DFT results

Ta8Mn (I4/mmm, no. 139) was studied in r²SCAN, where its mean atomic volume equals 17.5 Å^3/atom.
Within r²SCAN, CsCoHfS3 (P21/m) is found to have a mean atomic volume of 24.5 Å^3/atom.
MgSbS2Cl (C2/m, no. 12) was studied in r2SCAN+rVV10, where its mean atomic volume equals 22.3 Å^3/atom.
Within r2SCAN+U+rVV10, CsCo2PdBr8 (R-3, no. 148) is found to have a mean atomic volume of 29.4 Å^3/atom.
Y2MgSe4 (I-42d, no. 122) was studied in r²SCAN, where its mean atomic volume equals 27.6 Å^3/atom.
C14H13NO4S (P-1, no. 2) was studied in r2SCAN+rVV10, where its mean atomic volume equals 9.5 Å^3/atom.
In the lab, Gd4BC2Br3 (P21/m) shows a volume of 21.02 Å³/atom (diffraction). Within r²SCAN, Gd4BC2Br3 (P21/m) is found to have a mean atomic volume of 21.4 Å^3/atom.
Y2CuZn5 (Cmcm, no. 63) was studied in r²SCAN, where its mean atomic volume equals 18.2 Å^3/atom.
In experiments on C16H22Cl6F2N2Sn (P-1), the volume is 11.93 Å³/atom (293 K, diffraction). Within r2SCAN+rVV10, C16H22Cl6F2N2Sn (P-1, no. 2) is found to have a mean atomic volume of 11.2 Å^3/atom.
MgNiSi (P4/nmm, no. 129) was studied in r²SCAN, where its mean atomic volume equals 14.9 Å^3/atom.
V2Mo3Cr (Cmmm, no. 65) was studied in r²SCAN, where its mean atomic volume equals 14.1 Å^3/atom.
Within r²SCAN, ErRu2Ge2 (I4/mmm, no. 139) is found to have a mean atomic volume of 17.4 Å^3/atom.
Fr2Sn3Te5 (C2/m) was studied in r2SCAN+rVV10, where its mean atomic volume equals 42.0 Å^3/atom.
In the lab, C6H8CuN6O8 (P21/c) shows a volume of 9.29 Å³/atom (293 K, diffraction). Within r2SCAN+rVV10, C6H8CuN6O8 (P21/c) is found to have a mean atomic volume of 8.8 Å^3/atom.
CaMg4In5 (P4/mmm) was studied in r²SCAN, where its mean atomic volume equals 23.9 Å^3/atom.
Within r²SCAN, Ag6AuSb (P4/mmm) is found to have a mean atomic volume of 18.3 Å^3/atom.